crystal	space group	system	functional	remark	result	measured
InCdF3	Pm-3m, no. 221	-	vdW-DF-cx	-	CBM effective mass 0.56 m₀	-
AuAlI4	I-4	-	N12	-	formation energy from the elements -0.41 eV/atom	-
CoNiZn2	P4/mmm, no. 123	-	PBEsol+SOC	-	density of electronic states g(E) within roughly 0.2 eV on either side of the Fermi level 0.976 states/eV per atom; maximum local spin moment 1.050 Bohr magnetons; largest orbital moment magnitude on any atom 0.086 Bohr magnetons	-
Na2Zn2PAs	P-6m2, no. 187	-	WC	-	formation energy from the elements -0.40 eV/atom	-
ScVO4	Cmcm	-	SevenNet-0+D3(BJ) (machine-learned potential)	-	average volume per atom 13.1 Å^3/atom	ScVO4 (I41/amd): volume 11.79 Å³/atom (296 K, diffraction)
Li3MoS3F3	R3	-	DFT (PBEsol)	-	formation energy from the elements -1.72 eV/atom	-
Hf2ZrGa3	Cmmm, no. 65	+2.25% biaxial strain in the (001) plane, other dimensions held	rMS-RPBEl	-	density of electronic states g(E) within roughly 0.2 eV on either side of the Fermi level 0.709 states/eV per atom; strain-induced change in total energy 14.47 meV per atom; mean in-plane stress (negative in compression) 5.498 GPa	-
Ti6GaSi	P-6m2, no. 187	-	PET-OMat-S (machine-learned potential)	without LO-TO splitting	highest Γ-point phonon frequency 321 cm^-1	-